Compound, Space group, Case, Method, Remark, Result, experimental value
HfZrS2Se2, "C2/m, monoclinic", "2D slab, layer count 1", DFT-LDA, -, calculated smallest direct gap 0.487 eV, -
marcasite FeTe2, Pnnm, -, GGA-PBEsol, -, energy of formation -0.26 eV/atom, formation enthalpy = -0.249 eV/atom (298 K)
NaSnP(11-20) slab, "P6_3mc, hexagonal", d_slab = 3.8 Å, HSE06@PBE, -, calculated band gap 1.23 eV, "bulk NaSnP (P63mc): band gap = 0.95 eV (powder, diffuse reflectance)"
delta-Ni3Sb, -, -, GGA-PBE, -, density of states within about 0.2 eV of the Fermi level 0.775 states/eV per atom, -
Hf3TiSe8, "C2/m, monoclinic", -, PBE+D3(BJ), -, volume 23.3 Å³/atom, -
CaLi2(100) slab, "I4/mmm, tetragonal", d_slab = 9.5 Å, GGA-PBE, -, work function 2.99 eV, -
Al3GaP4, P-43m, -, revPBE, doubtful: it includes the strain energy of another functional's geometry, energy of formation -0.58 eV/atom, -
HfZr2N3, "P-3m1, trigonal", -, rev-vdW-DF2, doubtful: it includes the strain energy of another functional's geometry, energy of formation -2.06 eV/atom, -